Simulation summary

| Compound | Symmetry | System | Functional | Remark | Result | observed |
|---|---|---|---|---|---|---|
| In1 Ru1 Sc1 Zr1 | #99 | substitutional Ti impurity at the Sc site, on 1 of 8 sublattice sites | MACE-MPA-0 (machine-learned potential) | - | substitution energy E_sub 0.50 eV | - |
| Nb2 Pd1 S4 | #2 | - | PET-OMat-S (machine-learned potential) | - | cell volume per atom 17.8 A^3/atom | - |
| Ce1 Ni2 P2 | #139 | neutral vacant P site, 25-atom simulation cell | DFT-r2SCAN | doubtful: the average over energy may be far from the value at the Fermi level itself, and can even change the other way | average DOS within approximately ±0.4 eV of the Fermi level 1.390 states/eV per atom | - |
| ZnAlAsS | R3m | - | DFT-HSE06 | - | theoretical widest gap in the density of states around E_F 2.279 eV; theoretical energy gap between occupied and unoccupied states 2.279 eV | - |
| Mo1 N3 Ta1 W1 | #143 | substitutional Sb impurity at the Mo site, on 1 of 6 sublattice sites | r2SCAN+rVV10+SOC | - | average DOS within approximately ±0.4 eV of the Fermi level 0.520 states/eV per atom | - |
| Ge2 Ni1 Pt1 Ti2 | #115 | - | DFT-r2SCAN | - | a 4.072 Å; unit-cell parameter c 5.861 Å | - |
| Ca2 Mg1 S1 Te2 | #71 | - | DFT-r2SCAN | doubtful | m_e* 0.41 m_e | - |
| Co1 La1 | #194 | neutral vacant La site, 32-atom simulation cell | DFT-r2SCAN | doubtful | total spin magnetic moment of the cell 8.117 μ_B | - |
| Ca1 O8 V2 Zr1 | #119 | (100) slab, film 10.5 angstroms in thickness | SG4 | - | ionisation energy 7.21 eV | - |
| BaBiBO4 (barium bismuth oxyborate) | #2 | - | RS-DDH | - | theoretical widest gap in the density of states around E_F 5.026 eV; theoretical energy gap between occupied and unoccupied states 5.026 eV | - |
| tetragonal perovskite SrNbO3 | #140 | - | DFT-r2SCAN | - | cell volume per atom 13.1 A^3/atom | SrNbO3 (Pnma): volume 13.07 Å³/atom (diffraction) |
| S2 Se1 Y4 | #166 | - | BEEF-vdW | - | average DOS within approximately ±0.4 eV of the Fermi level 0.594 states/eV per atom | - |
| BaBi2O6 | P-31m | - | DFT (LDA) | - | formation energy -1.56 eV/atom | - |
| Cd1 Pb3 S2 Se2 | #166 | - | DFT-PBEsol | - | C13 48.48 GPa; C33 87.01 GPa; C44 33.87 GPa; Poisson's ratio ν_H in the Hill approximation 0.327; speed of sound (longitudinal, polycrystalline) 3.460 km/s; shear sound speed (polycrystalline) 1.756 km/s | - |
| N1 O2 Zr5 | #15 | (110) slab, film 9.8 angstroms in thickness | DFT-HSE06 | - | theoretical band gap 0.00 eV | - |
| AgInSe2 (silver indium selenide) | #166 | substitutional Al impurity at the In site, on 1 of 7 sublattice sites | DFT-PBEsol | - | average DOS within approximately ±0.4 eV of the Fermi level 0.338 states/eV per atom | - |